{"formula": "Co2PtAl3", "sg": "Cmmm", "xc": "PBEsol", "remark": "without LO-TO splitting", "highest optical phonon frequency at Γ [cm-1]": 386}
{"formula": "Ni3P-type Ta3Ge", "xc": "AM05", "density of states N(E) averaged over approximately EF ± 0.4 eV [states/eV per atom]": 0.659}
{"formula": "W4Ni", "sg": "I4/m", "case": "-1% biaxial strain in the (001) plane", "xc": "r2SCAN", "perpendicular strain ε⊥ along the (001) normal [%]": 1.221}
{"formula": "TaMo3Ru10Co2", "sg": "I4/mmm", "case": "at 2.5 GPa", "xc": "N12", "atomic volume [Å³ per atom]": 13}
{"formula": "RuNiCu9Al", "sg": "P3m1", "xc": "PET-OMat-S (machine-learned potential)", "E_f [eV per atom]": 0.1}
{"formula": "Mg5Ag6In", "sg": "Immm", "xc": "r2SCAN", "a [angstrom]": 4.630, "b lattice parameter [angstrom]": 6.790, "c lattice constant [angstrom]": 13.92, "density [g/cc]": 6.703, "average nearest-neighbor distance ⟨dNN⟩ [angstrom]": 2.840}
{"formula": "Pt3Rh2Al", "sg": "Cmmm", "xc": "SevenNet-0 (machine-learned potential)", "E_f [eV per atom]": -0.4}
{"formula": "enargite-type Cu3PSe4", "case": "-3% (001) biaxial strain", "xc": "PET-OMat-S (machine-learned potential)", "atomic volume [Å³ per atom]": 20, "expt.": "unstrained Cu3PSe4 (Pmn21): volume 20.45 Å³/atom (diffraction)"}